Calculated properties

formula & space group & case & method & remark & result & measured \\
\hline
NbTiGe$_{4}$ & F222 & substitutional Ta on the Nb site, 16.7% Ta & TPSS & - & mean density of states in a window of roughly ±0.4 eV centred on E$_{F}$ 0.354 states/eV per atom & - \\
Zn$_{5}$MgS$_{6}$ & P31m & - & DFT-PBEsol & - & mean atomic volume 20 Å³/atom & - \\
GeSe$_{2}$ & C2/c & - & PBE+D3(BJ) & doubtful: it relaxed to a cell whose proportions differ from the given one's by over 8% & mean atomic volume 28 Å³/atom & - \\
Hg$_{2}$MgS$_{2}$Se & P3m1 & (11$\bar{2}$0) surface plane, 4.2 Å film & DFT-PBE & - & theoretical energy gap 2.5 eV & - \\
MoTaSe$_{3}$Te & P3m1 & substitutional I on the Te site, 1 in 4 & PBE+D3(BJ) & - & mean density of states in a window of roughly ±0.4 eV centred on E$_{F}$ 0.315 states/eV per atom & - \\
ZnGaInO$_{4}$ & R3m & (11$\bar{2}$0) surface plane, 8.4 Å film & SevenNet-l3i5 (machine-learned potential) & doubtful: the cell's symmetry or starting geometry may have kept it from a lower structure & surface energy 1.0 J/m² & - \\
Si2CGe & Pmn21 & - & RPBE & - & mean density of states in a window of roughly ±0.2 eV centred on E$_{F}$ 0.110 states/eV per atom & - \\
ordered Ga$_{0.25}$Al$_{0.75}$N & P3m1 & (11$\bar{2}$0) surface plane, 4.7 Å film & HSE06@PBE & - & theoretical min. direct gap 2.947 eV & Ga0.25Al0.75N (alloy, wurtzite, P63mc): band gap = 5.25 eV (film, 300 K, deep-UV photoluminescence) \\
TiCr$_{2}$S$_{4}$ & C2/m & - & hybrid DFT (HSE06) & - & theoretical energy gap 0.0 eV & - \\
Al$_{3}$Ga$_{2}$InTe$_{6}$ & - & substitutional Zn on the Ga site in a sheet, 1 in 6 & DFT-PBE & doubtful & work function φ 4.8 eV & - \\
SnGe & P63mc & (10-10) surface, 7.5 Å film, hydrogen-capped & DFT (LDA) & doubtful: it includes the strain energy of another functional's geometry & surface formation energy with respect to the bulk and H$_{2}$ molecules 0.333 J/m² & - \\
AgCo & R$\bar{3}$m & (10$\bar{1}$0) surface plane, 3.9 Å film & BLYP & - & mean density of states in a window of roughly ±0.2 eV centred on E$_{F}$ 1.652 states/eV per atom; spin polarization around the Fermi energy -81.87 %; largest single-site spin moment (m$_{max}$) 1.916 Bohr magnetons & - \\